Computed values

formula	symmetry	system	theory	remark	result	experiment
Ge2BiNbO6	No. 146	-	vdW-DF2	-	E_form -1.91 eV/atom	-
ZnCdSeTe	No. 160	-	r²SCAN	-	cell volume per atom 28.7 Å^3/atom	-
Ni2HfSi2	No. 139	-2% [001] uniaxial strain	r²SCAN	-	resistivity ρ at 300 K 12.3 uOhm cm	-
NbBiO4	No. 15	-	r2SCAN+D3(BJ)-ATM	-	effective mass of electrons 1.17 m_e	-
VNb2Si2	No. 127	-	vdW-DF-cx	-	mean density of states in a window of roughly ±0.2 eV centred on EF 0.768 states/eV per atom	-
CuAg2AsO4	No. 82	-	GGA-PBEsol	without LO-TO splitting	highest Γ-point phonon frequency 683 cm-1	-
ZnIr2Sn2	P-3m1	-	HSE	-	E_form -0.32 eV/atom	-
ZrCa6Se8	No. 225	-1.5% biaxial strain parallel to (001)	PET-MAD-S 1.6 (machine-learned potential)	-	cell volume per atom 26.7 Å^3/atom	-
La2OSe2	Ibam	-	r2SCAN+D3(BJ)-ATM	-	hole eff. mass (directional harmonic avg.) 0.515 m_e	-
Sc2Y2Se3S	No. 6	-	GGA-PBEsol	-	mean density of states in a window of roughly ±0.2 eV centred on EF 0.256 states/eV per atom	-
GaLi2	No. 63	+2% [010] uniaxial strain	GGA-PBEsol	-	minimum optical phonon frequency ω_min at the Γ point (imaginary modes negative) 76.57 cm-1	-
Ga2Lu2La	No. 69	-	HSE	-	cell volume per atom 26.6 Å^3/atom	-
SnHfSc	No. 129	-	SOGGA	-	computed band gap 0.00 eV	-
AlGa2Sb3	No. 36	-	r²SCAN	-	ρ 5.067 g/cm3; mean distance to the closest neighbouring atom 2.656 angstrom; lattice parameter along the a axis 13.00 angstrom; b lattice parameter 7.503 angstrom; c 7.146 angstrom; ⟨dNN⟩ (Sb site, 4-fold coordination) 2.662 angstrom	-
SnCaNa2Cl6	No. 146	-	PET-OMAD-S (machine-learned potential)	without LO-TO splitting	highest Γ-point phonon frequency 228 cm-1	-
TiTaCN	No. 44	-	r²SCAN	-	resistivity ρ at 300 K 125.1 uOhm cm	-
Zn4Ag3	I4/mmm	-	HSE	-	mean density of states in a window of roughly ±0.2 eV centred on EF 0.221 states/eV per atom	-
Ga2ZnO4 spinel	-	-1.5% strain along the [111] axis, no transverse cell relaxation	PET-OMat-S (machine-learned potential)	-	total energy per atom referenced to zero strain 2.324 meV per atom; uniaxial stress σ (positive in tension) -4.635 GPa	-
HfSSe	No. 156	-1.5% biaxial strain parallel to (0001)	r2SCAN+rVV10	-	cell volume per atom 23.2 Å^3/atom	-
GaIn2Ag3Pd3Pt3	No. 35	-	PET-MAD-S 1.6 (machine-learned potential)	-	cell volume per atom 16.4 Å^3/atom	-
AuCu4Lu	No. 216	-	GGA-PBEsol	-	mean density of states in a window of roughly ±0.2 eV centred on EF 0.549 states/eV per atom; GH 49.41 GPa; E_Hill 133.0 GPa; C11 208.4 GPa; C12 111.5 GPa; C44 50.08 GPa	-
orthorhombic β-AlLiO2	-	-	HSE	-	computed band gap 6.89 eV	-
AlGa3InSb5	No. 160	+2% biaxial strain parallel to (0001)	GGA-PBEsol	-	total energy per atom referenced to zero strain 7.556 meV per atom; avg. in-plane stress (+ = tension) 1.933 GPa	-
MgCa2H6	No. 164	-	LDA	doubtful	effective mass of electrons 0.47 m_e	-
ZnBaO2	No. 63	-1.5% (001) biaxial strain, out-of-plane dimension fixed	HSE	-	computed minimum direct energy gap 4.065 eV; total energy per atom referenced to zero strain 6.012 meV per atom; avg. in-plane stress (+ = tension) -4.290 GPa	-
MoInO4	Cmmm	-	r²SCAN	-	cell volume per atom 12.0 Å^3/atom	-
Pt8Zr3Hf	No. 71	-	rVV10	-	mean density of states in a window of roughly ±0.4 eV centred on EF 0.649 states/eV per atom	-
CaLaZnSbO6	Cm	-	SevenNet-0+D3(BJ) (machine-learned potential)	-	incompressibility 137 GPa	-
H2Sn2SOI2	Cm	-	r²SCAN	doubtful: it includes the strain energy of another functional's geometry	E_form -0.66 eV/atom	-
NiRhTi6	No. 200	-	GGA-PBEsol	-	cell volume per atom 14.8 Å^3/atom	-
o-HfO2	No. 29	at 2.5 GPa	DSH	-	computed minimum direct energy gap 7.199 eV	HfO2 (monoclinic, P21/c) at ambient pressure: smallest direct gap = 5.61 eV (powder, 300 K, diffuse reflectance)
Hg2Be2SeS3	No. 6	-	r²SCAN	-	cell volume per atom 20.2 Å^3/atom	-